Simulation summary

GeTiO3 in P4mm, #99 by HSE06 hybrid DFT -> calculated smallest direct gap 4.026 eV
Zn2CdMnO4 in P3m1, #156 by PET-OMat-S (machine-learned potential) -> volume 14.0 Å³/atom
SnMg4GeSi2N8 in P1, #1, -2% [001] uniaxial strain by MACE-MPA-0 (machine-learned potential) -> volume 12.0 Å³/atom
InAlN2 in P3m1, #156 by GW (G0W0@PBE) -> calculated band gap 1.86 eV; vs experimental value: Al0.5In0.5N (alloy, wurtzite, P63mc): optical gap = 2.56 eV (film, sputtered on sapphire, degenerate n-type 10^20-10^21 cm-3, Burstein-Moss shifted)
ScLa3O6 in R3, #146 by GGA-PBEsol -> energy of formation -3.49 eV/atom
cubic Sn3Y by r2SCAN meta-GGA -> lowest optical phonon at the zone centre (negative if imaginary) 62.73 cm⁻¹
Sn2ZnCuO6 in R3, #146, at a pressure of 16 GPa by GGA-PBE -> density of states at the Fermi level 0.458 states/eV per atom, spin polarisation near the Fermi level -100 %, largest spin moment on one atom 0.640 μB
Ge3ZrO8 in Cmmm, #65 by SevenNet-l3i5 (machine-learned potential) -> energy of formation -1.54 eV/atom
Cu2Se in Fm-3m, #225, lattice parameters set to Cu2S values by GGA-PBE -> shear modulus (Hill average) 6.52 GPa, Young's modulus (Hill average) 19.28 GPa, elastic constant C11 156.8 GPa, elastic constant C12 153.2 GPa, elastic constant C44 14.15 GPa
Ti2CN in P4/mmm, #123, at a pressure of 2 GPa by GGA-PBEsol -> density of states within about 0.2 eV of the Fermi level 0.307 states/eV per atom, mean Fermi velocity 6.110 10⁵ m/s
Fe2Co3Ni3 in Fmmm by PET-OMat-S (machine-learned potential) -> volume 11.0 Å³/atom
B2 TlMg, (001) in-plane biaxial strain of -0.75% by GGA-PBEsol -> density of states within about 0.2 eV of the Fermi level 0.374 states/eV per atom, mean Fermi velocity 13.14 10⁵ m/s, mean in-plane stress, positive in tension -0.430 GPa
Ge2ZrTiO6 in I4mm, #107 by mBJ -> calculated smallest direct gap 3.249 eV
SnSi3O8 in C2/m, #12, at a pressure of 9 GPa by rigid-ion Morse (force field) -> volume 8.9 Å³/atom
PdTe2 in Pa-3 by GGA-PBE -> density 8.022 g/cm³, mean distance to the nearest neighbour 2.767 Å, lattice constant a 6.690 Å, mean distance from the Te site to its 4 nearest neighbours 2.819 Å; vs experimental value: PdTe2 (Cd(OH)2 (C6) type, P-3m1): density = 8.3 g/cm³ (single crystal, X-ray density)
wurtzite AlN in P63mc, #186 by HSE06 hybrid DFT -> calculated smallest direct gap 5.543 eV; vs experimental value: band gap = 6.2 eV (wurtzite, 300 K, direct)
SiGe in I-4m2, #119 by GGA-PBEsol -> bulk modulus 81 GPa
rocksalt GeSe by CHGNet 0.3.0 (machine-learned potential) -> volume 22.7 Å³/atom; vs experimental value: GeSe (Pnma): volume = 22.91 Å³/atom (diffraction)
TaReSe4 in P-6m2, at 0.5 GPa by GGA-PBE -> density of states within about 0.2 eV of the Fermi level 0.782 states/eV per atom
Sn3Na in Pm-3m, #221, +2.4% [001] uniaxial strain by MACE-MPA-0 (machine-learned potential) -> lowest optical phonon at the zone centre (negative if imaginary) 26.14 cm⁻¹
AlGa3N4 in P3m1, #156, -2.25% [0001] uniaxial strain, lateral dimensions fixed by GFN1-xTB (tight binding) -> energy relative to the unstrained cell 4.106 meV/atom, uniaxial stress, positive in tension -4.647 GPa
MoWO6 in P4mm, #99 by WC -> energy of formation -2.11 eV/atom
NbTaAg2O6 in R3, #146 by PW91 -> hole mass (harmonic mean over directions) 1.844 m_e
WP in Fm-3m, #225 by r2SCAN meta-GGA -> density of states within about 0.2 eV of the Fermi level 0.968 states/eV per atom, energy relative to the WC type structure 859.5 meV/atom
CoO in I-4m2, #119, +2.4% shear, axes [110] and [001] by GGA-PBE -> largest spin moment on one atom 2.139 μB, energy relative to the unstrained cell 0.947 meV/atom, shear stress 1.146 GPa; vs experimental value: unstrained CoO (NaCl type): ordered moment = 3.8 μB (for Co, low temperature, type 2 structure, moment 11.5 deg from [001], neutron diffraction)
MoZn3N4 in Pmn21, #31 by HSE06@PBE -> calculated band gap 3.60 eV
VHf3N4 in Pm-3m, #221, lattice parameters set to Hf3TiN4 values by GGA-PBEsol (remark: doubtful: the run may have ended in a false, metastable or unconverged electronic or spin state) -> density of states within about 0.2 eV of the Fermi level 0.593 states/eV per atom, largest spin moment on one atom 0.000 μB
Co2ZrSi2 in I4/mmm, -2.25% uniaxial strain along [110] by GGA-PBEsol (remark: without LO-TO splitting) -> top optical phonon 515 cm-1
Ni2Si in Fm-3m, #225 by GGA-PBEsol -> energy of formation -0.43 eV/atom; vs experimental value: Ni2Si (Pnma): formation enthalpy = -33.5 kcal/mol (298 K)
orthorhombic MgGeN2 in Pna21, #33, (001) in-plane biaxial strain of +1% by PET-OMat-S (machine-learned potential) -> volume 12.3 Å³/atom
zincblende GeC by HSE06+D3(BJ)-ATM -> calculated smallest direct gap 4.258 eV
W3HfC2 in P63/mmc, #194, (0001) in-plane biaxial strain of +1% by GGA-PBEsol -> lattice constant a 3.069 Å, lattice constant c 19.59 Å, density 15.68 g/cm³, mean distance to the nearest neighbour 2.278 Å, shortest distance from Hf to its first shell of neighbours 3.030 Å, longest distance from Hf to its first shell of neighbours 3.069 Å